First-principles data

compound & symmetry & method & V/N [Å3/atom] & experiment \\
\hline
Al2 As1 Ga4 P5 & Cm & RPBE & 22.1 & - \\
cubic BaF2 & Fm-3m & PW91 & 20.4 & volume = 19.86 Å³/atom (diffraction) \\